| Compound | Space group | Functional | Remark | Result | measured |
|---|---|---|---|---|---|
| NaLiZnF4 | Cmcm | r2SCAN | - | electron band mass 0.64 m_e | - |
| Sc6Cu5Ge | Immm | r2SCAN | - | average volume per atom 17.2 A^3/atom | - |
| EuThPd2 | P2_1/m | r2SCAN | - | occupation n_5d per Eu atom 1.5; normalized first moment of the occupied Eu 5d projected density of states about EF -1.99 eV; occupation n_4f per Eu atom 6.8; normalized first moment of the occupied Eu 4f projected density of states about EF -0.37 eV; occupation n_6d per Th atom 2.7; normalized first moment of the occupied Th 6d projected density of states about EF -2.61 eV | - |
| Ca2AsI | R-3m | r2SCAN+rVV10 shifted to the HSE06 gap | - | long-wavelength limit of the optical refractive index n∞ 2.39; ε_inf 5.73; index of refraction n for 589 nm light 2.63; double refraction at long wavelengths 0.014; birefringence at 589 nm 0.066; threshold energy for direct absorption of 1 per micrometer 2.57 eV | - |
| YPtF7 | P2_1/c | r2SCAN | - | C44 53.7 GPa; C55 49.6 GPa; C66 39.0 GPa; C15 22.9 GPa; C25 -18.0 GPa; C35 -1.6 GPa | - |
| EuBN2 | R-3c | r2SCAN | - | average volume per atom 11.9 A^3/atom | volume 11.67 Å³/atom (293 K, diffraction) |
| TiRhPtCu | Pmmm | r2SCAN | - | unscreened Drude plasma energy 2.99 eV; minimum unscreened ħω_p over polarizations 2.64 eV; lowest plasmon energy 22.54 eV; total solar absorptance of an opaque surface 38 %; T_lum (film thickness 10 nm) 7 %; width of the hyperbolic frequency range 0.00 eV | - |
| CaPtAl2 | Cmcm | r2SCAN | metallic, and in good metals electrons carry most of the heat | Pugh's ratio B/G 1.50; speed of longitudinal sound waves 4.64 km/s; transverse speed of sound 2.76 km/s; vm 3.06 km/s; Debye temperature (ΘD) 335 K; minimum lattice thermal conductivity 0.77 W/(m K) | - |
| CsTiI3 | C2/c | r2SCAN+U+rVV10 | - | shear modulus μ 5.6 GPa; Young's modulus of elasticity 15.0 GPa; Poisson's ratio σ 0.34; mass density 4.68 g/cm³; hydrostatic bulk modulus 15.6 GPa; universal anisotropic index 4.6 | - |
| YPtAl | P2_1/m | r2SCAN | - | occupation n_4d per Y atom 2.0; normalized first moment of the occupied Y 4d projected density of states about EF -2.71 eV; occupation n_5d per Pt atom 9.0; normalized first moment of the occupied Pt 5d projected density of states about EF -3.91 eV; occupation n_3p per Al atom 2.3; normalized first moment of the occupied Al 3p projected density of states about EF -3.12 eV | - |
| Ti5Sb | P-62m | r2SCAN | - | interband ε2 at 0.5 eV 49; interband ε2 at 0.75 eV 41; interband ε2 at 1 eV 48; interband ε2 at 1.25 eV 33; interband ε2 at 1.5 eV 27; interband ε2 at 2 eV 26 | - |
| CoSn2 | I4/mcm | r2SCAN | - | N(EF) 0.29 per eV per atom | - |